When a (111)-oriented surface of AgC₂O₂ in P2₁/c is calculated with r2SCAN+rVV10, the surface energy is 0.40 J/m².
We ran r2SCAN+rVV10 on Ag2TeSe2 in C2/m and found that its plasma frequency along a is 1.93 eV, its plasma frequency along b is 3.41 eV, its plasma frequency along c is 3.82 eV and its highest plasma frequency of any direction is 3.84 eV.
We ran DFT-r2SCAN on RbZn(SO4)Cl in P21/c and found that its volume is 18.3 Å³ per atom. In the lab, it shows a volume of 18.04 Å³/atom (diffraction).
We ran DFT-r2SCAN on Ba₂CaTeO₆ in Fm3̄m and found that its bulk modulus is 118 GPa.
When a (001)-oriented surface of Cr₈O₂₁ in P1̄ is calculated with DFT-r2SCAN (remark: may be polar), the surface energy is 0.33 J/m².
We ran HSE06+D3 on β-gallium monosulfide (temperature: 300) and found that its lattice thermal conductivity in its best direction at 300 K by the Boltzmann equation in HSE06 is 41.59 W/(m K), its mean lattice thermal conductivity with one isotope of each element at 300 K by the Boltzmann equation in HSE06 is 31.19 W/(m K), its share of the heat-carrying phonons' scattering that is by four-phonon collisions at 300 K by the Boltzmann equation in HSE06 is 11.0 %, its free path beyond which half of the heat is carried at 300 K by the Boltzmann equation in HSE06 is 161.9 nm, its lattice thermal conductivity along a at 300 K by the Boltzmann equation in HSE06 is 41.59 W/(m K) and its lattice thermal conductivity along b at 300 K by the Boltzmann equation in HSE06 is 41.59 W/(m K). As measured, it has a thermal conductivity of 10 W/(m K) (single crystal, in the basal plane, 295 K, steady-state heat flow).
When LiGaGe₂Te₆ in Cc is calculated with HSEsol, the formation energy is -0.30 eV per atom.
When NaIrP in P4/nmm is calculated with r2SCAN, harmonic, the lowest optical phonon at Γ (negative if imaginary) by r2SCAN is 109 cm⁻¹, the highest phonon at Γ without the LO shift by r2SCAN is 406 cm⁻¹, the lowest phonon among the waves that double the cell (negative if imaginary) by r2SCAN is 31 cm⁻¹, the most imaginary phonon (negative, or 0 if there is none) by r2SCAN is 0 cm⁻¹, the top of the phonon spectrum by r2SCAN is 406 cm⁻¹ and the mean phonon frequency by r2SCAN is 192 cm⁻¹.
We ran DFT-r2SCAN on monoclinic Cr₃Se₄ and found that its volume is 20.0 Å³ per atom.
When Tl2CdSnTe4 in I-42m is calculated with r2SCAN+rVV10, the lattice thermal conductivity in its best direction at 300 K by the Boltzmann equation in r2SCAN is 0.59 W/(m K).
We ran AMSET without the carriers' screening of phonons (r2SCAN's bands fitted to HSE06's, with spin-orbit coupling) on Sc₄C₃ in I4̄3d and found that its share of polar phonons in the pure crystal's scattering of electrons at 300 K is 88 %, its ratio of the best axis's peak power factor with electrons at 300 K by AMSET to the worst axis's at that doping is 1.0, its peak power factor with electrons at 300 K by AMSET along the best axis is 16.3 μW/(cm K²), its conductivity with 10¹⁹ electrons per cm³ at 300 K by AMSET is 254 S/cm and its mobility with 10¹⁹ electrons per cm³ at 300 K by AMSET is 158 cm²/(V s).
We ran DFT-r2SCAN on vacancy-ordered double perovskite Cs2WCl6 in Fm-3m and found that its depth of absorption at 30.4 nm by TDDFT is 106.8 nm, its depth of absorption at 58.4 nm by TDDFT is 8.7 nm, its reflectance at 30.4 nm by TDDFT is 0.28 %, its reflectance at 58.4 nm by TDDFT is 14.1 % and its depth of absorption at 30.4 nm over that at 58.4 nm is 12.3.
We ran DFT-HSE06 on MgAl₁₀GeN₁₂ in P4̄2m and found that its magnetic moment is 0.00 μB per atom.
When FeNiAl₅ in Cmcm is calculated with phonons alone in r2SCAN, at 300 K, the mean free path of electrons at 300 K in r2SCAN is 13.0 nm.
We ran Meep, on r2SCAN with the gap of G₀W₀@r2SCAN on SrThN₂ in R3̄m (gap: G0W0, wavelength: 193, period: 100, width: 30, height: 150) and found that its wire-grid extinction ratio at 193 nm is 37.6 dB and its wire-grid transmittance at 193 nm is 25 %.
When Cr₃MnAl₂ in P4mm is calculated with DFT-r2SCAN, the density is 5.37 g/cm³, the energy above competing phases is 49 meV/atom, the cohesive energy is 3.63 eV/atom and the states at Fermi level is 0.44 per eV per atom.